Computed values

Calculations on YLuSb (space group No. 129) with GGA-PBEsol yield a DOS near E_F (about ±0.2 eV) of 0.734 states/eV per atom, an isotropic shear modulus μ (Hill approximation) of 41.12 GPa, an isotropic Young's modulus in the Voigt–Reuss–Hill (VRH) scheme of 103.2 GPa, a stiffness matrix element C11 of 109.4 GPa, a stiffness matrix element C12 of 58.09 GPa and a stiffness matrix element C13 of 36.27 GPa.
Calculations on D019 Fe3Ga (space group P63/mmc) (+2% uniaxial strain along [0001], other dimensions held) with GGA-PBEsol yield a DOS near E_F (about ±0.2 eV) of 0.699 states/eV per atom, a spin polarization near E_F of -7.80 %, a largest atomic spin magnetic moment of 2.206 μB, a MAE (positive for easy axis) of -0.140 meV/atom, a magnetocrystalline anisotropy energy per unit volume (positive values favor an easy axis) of -1.907 MJ/m³ and an element-resolved orbital moment for the most magnetic element of 0.054 μB. In experiments on unstrained Fe3Ga (Fm-3m), the ordered moment is 1.7 μB (for Fe).
Calculations on Hf2CSe (space group No. 194) with HSE03 yield a DOS near E_F (about ±0.2 eV) of 0.145 states/eV per atom.
With HSE06 hybrid DFT, we obtain for Co3AgCu4 (space group Cm) (remark: doubtful: the cells may be in different spin or electronic states, so their differences needn't come from the stated change) a DOS near E_F (about ±0.2 eV) of 0.260 states/eV per atom, a spin polarization near E_F of -16.14 % and a largest atomic spin magnetic moment of 2.256 μB.
Calculations on 6R-TaS2 (space group No. 160) (under uniaxial strain of -2.4% in the [1-100] direction, other dimensions fixed) with rev-vdW-DF2 yield a DOS near E_F (about ±0.2 eV) of 0.556 states/eV per atom, a total energy per atom referenced to zero strain of 7.220 meV/atom and a uniaxial normal stress (compression negative) of -4.961 GPa.
Calculations on CrWPt6 (space group No. 187) with HISS (remark: doubtful: the cells may be in different spin or electronic states, so their differences needn't come from the stated change) yield a DOS near E_F (about ±0.2 eV) of 0.466 states/eV per atom.
Calculations on Mg3Au2Zn (space group Cmmm) with TM (remark: doubtful: the k-mesh, or the interpolation on it, may be too coarse) yield a DOS near E_F (about ±0.2 eV) of 0.267 states/eV per atom.
With DFT-LDA, we obtain for AgScInAl (space group No. 47) (uniaxially strained by +0.75% along [010]) a DOS near E_F (about ±0.2 eV) of 0.549 states/eV per atom and a ⟨v_F⟩ of 5.948 10⁵ m/s.